Calculated properties

At the DFT (PBE) level, In2Ga3AlN6 (Pm) (biaxial ε_∥ = +0.75%, (001) plane) shows a lattice constant a of 5.776 Å, a unit-cell edge length b of 3.336 Å, a lattice constant c of 8.163 Å, a calculated density of 5.805 g/cc, a nearest-neighbor distance averaged over all atoms of 1.982 Å and a shortest In–neighbor distance in the first coordination shell of 2.111 Å.

According to WC, wurtzite ZnSe (P63mc) (-3% biaxial strain in the (0001) plane) has a CBM effective mass of 0.09 mₑ. When unstrained ZnSe (F-43m) is measured, the electron mass is 0.17 m_e.

According to rev-vdW-DF2, Mg3GeO4 (Cm) has a lattice constant a of 4.284 Å, a unit-cell edge length b of 4.220 Å, a lattice constant c of 9.798 Å, a calculated density of 4.005 g/cc, a nearest-neighbor distance averaged over all atoms of 2.019 Å and an angle between the a and c axes of the conventional cell of 101.2 °.

According to PBE+D3(BJ), ordered WS1.25Se0.75 (P3m1) has a CBM effective mass of 0.64 mₑ.

According to revPBE, CoCuIn2 (P-6m2) (at a pressure of 6 GPa) has a magnetic moment per atom of 0.20 μB/atom.

At the SevenNet-0 (machine-learned potential) level, HfTa2C3 (P-3m1) (biaxial ε_∥ = -3.6%, (0001) plane) shows an energy difference ΔE with respect to the unstrained lattice of 38.36 meV per atom and a direction-averaged in-plane stress σ_ip (positive for tension) of -14.97 GPa.

At the PET-MAD-S 1.6 (machine-learned potential) level, ordered In0.25Ga0.25Al0.5Sb (Amm2) shows a Hill-averaged shear modulus G_H of 24.11 GPa, a Young's modulus (Voigt–Reuss–Hill average) of 61.80 GPa, a ν_H of 0.282, a calculated Vickers hardness (empirical relation) of 3.640 GPa, a longitudinal sound speed in the polycrystalline material of 4.023 km/s and a polycrystalline transverse sound velocity of 2.217 km/s.

At the DFT-LDA level, CrNbS4 (Cmmm) (-2.25% (001) biaxial strain, out-of-plane dimension fixed) shows a density of states N(E) averaged over approximately E_F ± 0.2 eV of 0.557 states/eV per atom, a spin polarization P close to the Fermi level of 13.91 % and a largest single-site spin moment (m_max) of 1.935 μB.

At the DFT (PBE) level, zinc-blende SnC shows a volume of 16.7 Å3/atom.

At the mBJ level, ZnGeN2 (R3m) (+0.8% biaxial strain in the (0001) plane) shows a calculated smallest valence-to-conduction band gap at the same k-point of 0.166 eV. In experiments on unstrained ZnGeN2 (orthorhombic, Pna21), the band gap is 3.3 eV.

At the HSE06@PBE level, CuPt-type In0.5Ga0.5P (biaxial ε_∥ = -1.2%, (10-10) plane) shows a calculated smallest valence-to-conduction band gap at the same k-point of 1.258 eV. Experiment gives unstrained In0.5Ga0.5P (CuPt-ordered, R3m) a band gap of 1.8 eV (298 K, approximate, spontaneously ordered sample).

At the PW91 level, Sc4AlInN6 (Pm) (remark: doubtful) shows a CBM effective mass of 0.40 mₑ.